Simulation summary

| Formula | Symmetry | System | Method | Remark | Result | experiment |
|---|---|---|---|---|---|---|
| HfZrSe4 | C2/m | sheet, 2 layers | HSEsol | - | ionization potential 6.00 eV | - |
| tetragonal SnCuO2 | P4mm, No. 99 | isolated sheet, 3-layer slab | PBE+D3(BJ) | - | cleavage energy Ecl 0.44 J/m² | - |
| monoclinic Co3Ni3Sn4TeS3 | Cm, No. 8 | - | DFT-r2SCAN | - | average DOS within approximately ±0.4 eV of the Fermi level 0.627 states/eV per atom | - |
| rhombohedral Y2TeO6 | R-3, No. 148 | (10-11) surface, 14.7 Å thick layer | DFT-PBEsol | - | conduction band minimum below the vacuum level 3.13 eV | - |
| Hf2TiSe4Te2 | P3m1 | - | DFT-r2SCAN | doubtful | average DOS within approximately ±0.4 eV of the Fermi level 0.176 states/eV per atom | - |
| cadmium monoxide | - | (001) slab, ~12 Å thick, outermost Cd replaced by Mg | DFT-PBE | - | calculated band gap 0.60 eV | - |
| rhombohedral GaBNSb | R3m, No. 160 | (11-20) surface, 3.5 Å thick layer | DFT-PBEsol | - | surface energy per unit area 0.34 J/m² | - |
| Li2CaSiO4 | I-42m | - | MACE-MPA-0 (machine-learned potential) | - | volume 10.7 Å3/atom | volume 10.33 Å³/atom (diffraction) |
| trigonal Cd3S2Se | P3m1, No. 156 | point defect I(Se) (site 2 of 2), substitution level 1/6 | DFT-PBE | - | calculated largest gap near EF 0.663 eV; calculated E_LUMO − E_HOMO 0.000 eV | - |
| monoclinic lanthanum orthotantalate | P21/c, No. 14 | neutral point defect V(O) (site 4 of 4), 24 atoms per supercell, pure elements as reference | DFT-PBE | - | formation energy E_f 6.34 eV | - |
| tetragonal LaMn2Ge2 | I4/mmm, No. 139 | (101) surface, 7.6 Å thick layer | DFT-PBEsol | - | average DOS within approximately ±0.2 eV of the Fermi level 0.754 states/eV per atom; spin polarization near EF -11.79 %; maximum local spin moment 3.153 μB | - |
| WMoSi4 | C2/m | (100) surface, 11.7 Å film | DFT (LDA) | - | average DOS within approximately ±0.2 eV of the Fermi level 0.408 states/eV per atom | - |
| trigonal CdHgTe2 | P3m1, No. 156 | (11-20) surface, 6.9 Å thick layer | DFT-PBEsol | - | conduction band minimum below the vacuum level 3.85 eV | - |
| Ti3Sb | Pm-3n | neutral H interstitial, 32-atom cell | DFT-r2SCAN | - | greatest distance moved by any host atom 0.044 Å | - |
| Mo3NiB3 | Cmcm | - | AM05 | doubtful: it includes the strain energy of another functional's geometry | ΔEf -0.58 eV per atom | - |
| orthorhombic nickel monoboride | Cmcm, No. 63 | neutral point defect V(B), 24-atom simulation cell | DFT-r2SCAN | - | average DOS within approximately ±0.4 eV of the Fermi level 0.339 states/eV per atom | - |